DFT results

r2SCAN run on CsMoF4 (space group P1) finished: mean atomic volume = 21.0 Å^3/atom
r2SCAN run on hexagonal Ba1 Cd2 K1 Tl2 (space group P63/mmc) finished: mean atomic volume = 34.1 Å^3/atom
r²SCAN+rVV10 run on La4Cu2Fe2O11 (space group Pm) finished: mean atomic volume = 12.3 Å^3/atom
PBE run on hexagonal Be2 Ti1 (space group P6/mmm) finished: mean atomic volume = 11.4 Å^3/atom
r²SCAN+U run on rhombohedral I1 Li2 Ni1 O6 (space group R3) finished: mean atomic volume = 10.3 Å^3/atom
r2SCAN run on Y-124 (Ba2YCu4O8) finished: mean atomic volume = 13.4 Å^3/atom [measured: volume = 13.42 Å³/atom (11 K, diffraction)]
r2SCAN run on alpha-NaOH (space group Cmcm) finished: mean atomic volume = 10.5 Å^3/atom [measured: NaOH (P21/m): volume = 10.98 Å³/atom (diffraction)]
r²SCAN+rVV10 run on KNi3Se6 (space group P-31m) finished: mean atomic volume = 24.8 Å^3/atom
r2SCAN run on Rb2AgTaSe4 (space group C2) finished: mean atomic volume = 33.8 Å^3/atom
r2SCAN run on AcRu2Si2 (space group I4/mmm) finished: mean atomic volume = 19.0 Å^3/atom
r²SCAN+rVV10 run on trigonal Be2 C1 N1 Sc1 (space group P3m1) finished: mean atomic volume = 8.6 Å^3/atom
PBE run on orthorhombic Cs2 Sn1 Te3 (space group Cmcm) finished: mean atomic volume = 54.2 Å^3/atom
r2SCAN run on post-perovskite CaSnO3 finished: mean atomic volume = 12.2 Å^3/atom [measured: CaSnO3 (Pm-3m): volume = 10.97 Å³/atom (diffraction)]
r²SCAN+rVV10 run on monoclinic I4 Mn1 Sn1 (space group C2/m) finished: mean atomic volume = 37.3 Å^3/atom
r2SCAN run on triclinic Hg3 O4 S1 (space group P1), spin-unpolarized finished: mean atomic volume = 19.2 Å^3/atom
r2SCAN run on monoclinic Au1 Gd1 S2 (space group C2/m) finished: mean atomic volume = 27.3 Å^3/atom
PBE run on trigonal Be2 Mo3 N4 (space group P-3m1) finished: mean atomic volume = 8.9 Å^3/atom
r²SCAN+D4 run on rhombohedral Cl11 H3 N2 Si3 (space group R3) finished: mean atomic volume = 27.2 Å^3/atom
HSE06 run on rhombohedral P2 Sr4 Te1 (space group R-3m) finished: mean atomic volume = 33.7 Å^3/atom
r²SCAN+rVV10 run on monoclinic Cs1 O6 P1 S1 (space group P21/m) finished: mean atomic volume = 14.3 Å^3/atom
r²SCAN+rVV10 run on LiCu3Se3 (space group C2/m) finished: mean atomic volume = 17.8 Å^3/atom
PBE run on otavite (CdCO3) (space group R-3c) finished: mean atomic volume = 12.0 Å^3/atom [measured: volume = 11.39 Å³/atom (diffraction)]
r²SCAN+rVV10 run on hexagonal Cd1 K1 P1 (space group P63/mmc) finished: mean atomic volume = 27.1 Å^3/atom
r²SCAN+rVV10 run on monoclinic In2 P2 Zn1 (space group Cm) finished: mean atomic volume = 26.8 Å^3/atom
r2SCAN run on orthorhombic C2 Mg1 N2 Pt1 (space group Immm) finished: mean atomic volume = 13.6 Å^3/atom
PBE run on tetragonal Ba2 Bi1 O1 (space group I4/mcm) finished: mean atomic volume = 34.0 Å^3/atom
r2SCAN run on monoclinic Sb3 Sn1 Zr2 (space group P21/m) finished: mean atomic volume = 24.1 Å^3/atom
r²SCAN+rVV10 run on rhombohedral Cu1 I1 O6 Sr1 (space group R3) finished: mean atomic volume = 14.1 Å^3/atom
HSE06+D3 run on rhombohedral I3 Y1 (space group R-3) finished: mean atomic volume = 39.7 Å^3/atom [measured: volume = 42.23 Å³/atom (293 K, diffraction)]
PBE run on orthorhombic Ag1 S1 Tl1 (space group Pnma) finished: mean atomic volume = 25.3 Å^3/atom
r2SCAN run on HfSnSeS2 (space group Pnma) finished: mean atomic volume = 25.8 Å^3/atom
r²SCAN+rVV10 run on rhombohedral Br1 O1 Tl1 (space group R-3m) finished: mean atomic volume = 20.4 Å^3/atom